* β-Lu2Si2O7, -1% biaxial strain in the (010) plane: MACE-MPA-0 (machine-learned potential) volume 13 Å³/atom; vs observed: unstrained Lu2Si2O7 (C2/m): volume 12.51 Å³/atom (293 K, diffraction)
* ordered Sn0.4Si0.6 [Imm2], +1.5% shear strain between [100] and [001]: GFN1-xTB (tight binding) energy relative to the unstrained cell 0.633 meV/atom, shear stress 0.510 GPa
* ZrNbTi2O8 [C222]: PBEsol net moment 0.0 μB/atom
* Y2HfSiO7 [Cm], -0.5% uniaxial strain along [001]: PBE mean electron mass 0.50 m_e
* ZrTiGe2 [Pmmn]: PBE density of states within about 0.4 eV of the Fermi level 0.461 states/eV per atom
* ordered ZnTe0.25Se0.75 [P-43m]: PBEsol energy of formation -0.6 eV/atom
* Hf3Nb5N8 [Fmm2]: PBEsol (remark: doubtful: the average over energy may be far from the value at the Fermi level itself, and can even change the other way) density of states within about 0.4 eV of the Fermi level 0.332 states/eV per atom
* Y3GaAs4 [P3m1], at 8 GPa: PET-OMAD-S (machine-learned potential) (remark: doubtful) volume 25 Å³/atom
* CdZnTe2 [P-4m2], +1.2% biaxial strain in the (110) plane: PET-OMat-S (machine-learned potential) (remark: without LO-TO splitting) top optical phonon 161 cm-1
* ordered AlAs0.5Sb0.5 [P3m1], +2% biaxial strain in the (0001) plane: PET-OMAD-S (machine-learned potential) lowest optical phonon at the zone centre (negative if imaginary) 60.11 cm⁻¹
* ordered Hf0.25Ti0.75Si [Pmmm], at 5 GPa: PBEsol density of states within about 0.2 eV of the Fermi level 0.488 states/eV per atom
* ordered TiSe0.25S1.75, 2D sheet, +1.5% uniaxial strain along a shortest lattice vector: HSEsol (remark: doubtful: the cells may differ in a second way, such as a distortion that only some of them made, so their differences needn't come from the stated change) ionization energy 6.0 eV
* ordered InTe0.5S0.5 [R-3m]: PET-OMAD-S (machine-learned potential) shear modulus (Hill average) 17.50 GPa, Young's modulus (Hill average) 47.22 GPa, elastic constant C11 75.84 GPa, elastic constant C12 43.17 GPa, elastic constant C13 41.42 GPa, elastic constant C33 68.05 GPa
* MgZn5O6 [R3], +2% biaxial strain in the (0001) plane: PBE calculated smallest direct gap 1.119 eV
* Cr2PI [Pmn21]: PBE lattice constant a 3.774 Å, lattice constant b 6.686 Å, lattice constant c 6.316 Å, density 5.458 g/cm³, mean distance to the nearest neighbour 2.559 Å
* TaWMoP3 [Cm], -2% biaxial strain in the (100) plane: PBE volume 15 Å³/atom